OsKO3N in Cc
functional: r2SCAN
volume: 17 Å^3/atom

beta-FeB
functional: r2SCAN
volume: 8 Å^3/atom
measured: volume = 8.23 Å³/atom (300 K, diffraction)

KRbI3 in Cm
functional: r²SCAN+rVV10
volume: 47 Å^3/atom

TaMg2CuO5 in P31m
functional: r2SCAN
volume: 11 Å^3/atom

Sr2ZnTeO6 in C2/m
functional: r2SCAN
volume: 13 Å^3/atom

MoO3 in Pmc21
functional: r2SCAN
volume: 14 Å^3/atom
measured: MoO3 (Pnma): volume = 12.69 Å³/atom (diffraction)

SnBeF6 in P21/c
functional: r²SCAN+rVV10
volume: 13 Å^3/atom

RhThSb in P63mc
functional: r2SCAN
volume: 25 Å^3/atom

CuLi3 in P63/mmc
functional: r2SCAN
volume: 15 Å^3/atom

W2TiB4 in Immm
functional: PBEsol
volume: 9 Å^3/atom

Sr2ZnGeN in P21/m
functional: r²SCAN+rVV10
volume: 23 Å^3/atom

InMo2Ti3 in P4/mmm
functional: r2SCAN
volume: 17 Å^3/atom

CuSrP in P63/mmc
functional: r²SCAN+rVV10
volume: 20 Å^3/atom

Si6XeO12 in R-3
functional: r2SCAN
volume: 17 Å^3/atom

ZrMgLa2O6 in C2/m
functional: r2SCAN
volume: 13 Å^3/atom

GaSrGeH in P3m1
functional: HSE06
volume: 19 Å^3/atom

Ni4CaAs2 in P42/mnm
functional: r²SCAN+rVV10
volume: 14 Å^3/atom

BiPtSb in P213
functional: r2SCAN
volume: 24 Å^3/atom

CdSrSiS4 in Ama2
functional: r²SCAN+rVV10
volume: 24 Å^3/atom

Fe2LuB6 in Immm
functional: r2SCAN
volume: 9 Å^3/atom

RhBaH3 in Pm-3m
functional: r2SCAN
volume: 12 Å^3/atom

Zn2Ba3As2O2 in C2/m
functional: r2SCAN
volume: 22 Å^3/atom

La3Pb2Na3Se8 in C222
functional: r2SCAN
volume: 29 Å^3/atom

Ga3AuMg2 in R-3m
functional: r2SCAN
volume: 18 Å^3/atom

Th2Sb2AsS in P4mm
functional: r²SCAN+rVV10
volume: 26 Å^3/atom

In4SrBaP4 in P-3m1
functional: PBE
volume: 28 Å^3/atom

Na2SrHgSb2 in Pmc21
functional: r²SCAN+rVV10
volume: 29 Å^3/atom

GaHg2Ag3O2 in P-3m1
functional: r2SCAN
volume: 16 Å^3/atom

IrMgLi in P63/mmc
functional: PBEsol
volume: 14 Å^3/atom

Ag2Se in Cmcm
functional: HSE06
volume: 25 Å^3/atom
measured: Ag2Se (P212121): volume = 19.86 Å³/atom (290 K, diffraction)

Hf2In3NCl2 in P-3m1
functional: r²SCAN+rVV10
volume: 22 Å^3/atom

AlNa4Ge in P4/nmm
functional: r2SCAN
volume: 30 Å^3/atom